Computed values

Within r2SCAN meta-GGA, Ag₂CdSnSeS₃ (space group Pc, monoclinic) is found to have a volume of 25.4 Å³/atom. Within HSEsol, K₄CS₄ (space group P-43m, cubic) (treated as non-magnetic) is found to have a volume of 26.1 Å³/atom. Measurements on SrGa2O4 (P21/c) find a volume of 14.42 Å³/atom (diffraction). SrGa₂O₄ (strontium gallate) (space group P2₁/c, monoclinic) was studied in HSE06 hybrid DFT, where its volume equals 14.5 Å³/atom. Y₃Cu₇Si₄ (space group C2/m, monoclinic) was studied in r2SCAN meta-GGA, where its volume equals 15.6 Å³/atom. When CaZn2Sb2 (P-3m1) is measured, the volume is 25.50 Å³/atom (diffraction). Within r2SCAN meta-GGA, CaZn₂Sb₂ (space group P-3m1, trigonal) is found to have a volume of 25.5 Å³/atom. Ba2Ag5Al5 (space group Cmmm) was studied in r2SCAN meta-GGA, where its volume equals 21.7 Å³/atom. As measured, ZnCO3 (R-3c) has a volume of 9.39 Å³/atom (diffraction). Within HSEsol, calcite-type zinc carbonate is found to have a volume of 9.1 Å³/atom. Within HSE06 hybrid DFT, Ba₅Ge₂N₆ (space group C2/c, monoclinic) is found to have a volume of 20.1 Å³/atom.